Calculated properties

* AuNCO [R$\bar{3}$], at 4 GPa: HSE06 calculated band gap 2.87 eV
* VO (vanadium monoxide) [P4/nmm], +0.75% shear strain between [100] and [001]: HSEsol calculated band gap 0.00 eV
* Pb$_{3}$Sn$_{2}$SeTe$_{4}$ [R$\bar{3}$m]: GW (G₀W₀@r²SCAN) calculated band gap 0.60 eV
* CaHOF [R3m], +0.8% biaxial strain in the (0001) plane: vdW-DF3-opt2 calculated band gap 4.66 eV
* CaYAg2Ga4 [Amm2]: HISS calculated band gap 0.00 eV
* ScZrTaO$_{6}$ [P4$_{2}$nm], -2.4% biaxial strain in the (001) plane: B1WC calculated band gap 4.88 eV
* LiLa$_{2}$TaS$_{4}$O$_{2}$ [P1]: DD-r²SCANH calculated band gap 2.86 eV
* SnSiAs$_{2}$ [I$\bar{4}$2d]: LDA calculated band gap 0.00 eV
* CoV [Pm$\bar{3}$m]: PBEsol+DMFT calculated band gap 0.00 eV
* KScSe$_{2}$ [P$\bar{3}$m1]: LDA calculated band gap 1.27 eV
* Rb$_{2}$InScS$_{4}$ [P$\bar{3}$m1]: WC calculated band gap 1.90 eV
* CaLaRhPt [Amm2]: HSE06 calculated band gap 0.00 eV
* LaAuZnGa$_{2}$ [I$\bar{4}$m2], on the lattice of LaCuZnGa2: HSEsol calculated band gap 0.00 eV
* Mg3ZnO4 [Pmmm], at 8 GPa: PBEsol calculated band gap 3.18 eV
* ZnMoN$_{2}$ [P6$_{3}$/mmc]: LAK calculated band gap 0.55 eV
* KMgBi [P4/nmm]: GW (G₀W₀@r²SCAN) calculated band gap 1.31 eV; vs experiment: band gap 0.02 eV (single crystal, 5.2 K, scanning tunnelling spectroscopy)
* Ba$_{2}$Au$_{4}$ZnGaIn$_{2}$ [C222], +1% biaxial strain in the (001) plane: PBEsol calculated band gap 0.00 eV
* β1-Cu3Al [Fm-3m], +1.5% uniaxial strain along [111]: BLYP calculated band gap 0.00 eV
* Hf$_{2}$ZrTiN$_{4}$ [P4mm]: HISS calculated band gap 0.00 eV
* In$_{2}$PbI$_{5}$Cl [P1]: HSE06 calculated band gap 1.73 eV
* chalcopyrite zinc silicon phosphide, -1% biaxial strain in the (100) plane: HSE06 calculated band gap 1.91 eV; vs experiment: unstrained ZnSiP2 (chalcopyrite, I-42d): band gap 2.07 eV (pseudodirect)
* monoclinic calcium carbide-III: HSEsol calculated band gap 3.49 eV
* Hg$_{2}$Zn$_{3}$S$_{2}$Te$_{3}$ [R3m], +1.5% shear strain between [1-100] and [11-20]: B3LYP+SOC calculated band gap 0.22 eV
* Mg$_{3}$BN$_{3}$ (magnesium boron nitride) [P4/mmm], -1.2% uniaxial strain along [110]: HSE06 calculated band gap 1.30 eV
* InGa$_{2}$B$_{2}$Bi$_{5}$ [R3m], on the lattice of InGa2B2Sb5: BEEF-vdW calculated band gap 0.00 eV
* NaLaVO4 [P4/nmm], -1.5% uniaxial strain along [001]: HSE12 (remark: not the ground state) calculated band gap 3.28 eV
* RbAgCl$_{2}$ [P4/nmm]: r2SCAN calculated band gap 2.68 eV
* ZrRuIrSi$_{2}$ [I$\bar{4}$m2]: HSE06 calculated band gap 0.00 eV
* Be$_{2}$PN$_{3}$ [Cmc2$_{1}$], +1.5% uniaxial strain along [001]: r²SCAN+D3(BJ)-ATM calculated band gap 5.48 eV
* Ca2TaNbO7 [Cm]: r²SCAN+D3(BJ) calculated band gap 4.79 eV
* MgZr2Au3 [P4/mmm], on the lattice of MgTi2Au3: HSE06 calculated band gap 0.00 eV
* BaSrZn$_{4}$In$_{2}$Ga$_{2}$ [Amm2]: HISS calculated band gap 0.00 eV